1. layered MnLi2O3 (space group No. 12): LDA volume per atom 7.8 Å^3/atom [measured: volume 8.24 Å³/atom (diffraction)]
2. AlW2N (space group No. 194), ε_biax = -3% in the (11-20) plane: PBE volume per atom 12.6 Å^3/atom
3. Ni3TeO6 (space group No. 146), ε_biax = +1% in the (0001) plane: SevenNet-0 (machine-learned potential) volume per atom 10.9 Å^3/atom [measured: unstrained Ni3TeO6 (R3): volume 10.37 Å³/atom (292 K, diffraction)]
4. wurtzite ZnO (space group No. 186): PBE+D3(BJ) volume per atom 12.1 Å^3/atom [measured: volume 11.80 Å³/atom (diffraction)]
5. RhAl3 (space group Pm-3m), +2% uniaxial strain along [111]: PET-OMat-S (machine-learned potential) volume per atom 14.6 Å^3/atom
6. ordered In0.75Ga0.25P (space group No. 47): PBEsol volume per atom 19.9 Å^3/atom
7. NiFe3P4 (space group No. 6): PBEsol volume per atom 11.2 Å^3/atom
8. NiAg (space group No. 123), uniaxial strain ε = +1.2% along [001]: CHGNet 0.3.0 (machine-learned potential) volume per atom 14.5 Å^3/atom
9. half-Heusler SnAuMg, uniaxial strain ε = +1.2% along [110]: PET-OMAD-S (machine-learned potential) volume per atom 22.1 Å^3/atom [measured: unstrained SnAuMg (F-43m): volume 21.95 Å³/atom (diffraction)]
10. Se (space group No. 221), pressure: 1 GPa: PBE volume per atom 22.3 Å^3/atom [measured: Se (P21/c) at ambient pressure: volume 28.47 Å³/atom (173 K, diffraction)]
11. Fe4Co3Ni (space group P4/mmm): PET-OMat-S (machine-learned potential) volume per atom 11.5 Å^3/atom
12. PbAu2Ca2 (space group No. 127), uniaxial strain ε = +2% along [110]: PBE volume per atom 26.0 Å^3/atom [measured: unstrained PbAu2Ca2 (P4/mbm): volume 24.72 Å³/atom (293 K, diffraction)]